Calculated properties

With r2SCAN, we obtain for rock-salt sodium chloride [No. 225] (biaxial ε∥ = -1.5%, (001) plane) a volume of 21 Å³/atom. As measured, unstrained NaCl (Fm-3m) has a volume of 22.43 Å³/atom (298 K, diffraction).

With rev-vdW-DF2, we obtain for hcp hafnium [No. 194] a volume of 22 Å³/atom. Measurements on it find a volume of 22.38 Å³/atom (diffraction).

Calculations on cubic antiperovskite K3OI (at a pressure of 6 GPa) with r2SCAN yield a volume of 25 Å³/atom. As measured, K3OI (Pm-3m) at ambient pressure has a volume of 29.49 Å³/atom (diffraction).

Calculations on δ-WN [P-6m2] with PET-OMAD-S (machine-learned potential) yield a volume of 10 Å³/atom. Experimentally, it has a volume of 10.23 Å³/atom (diffraction).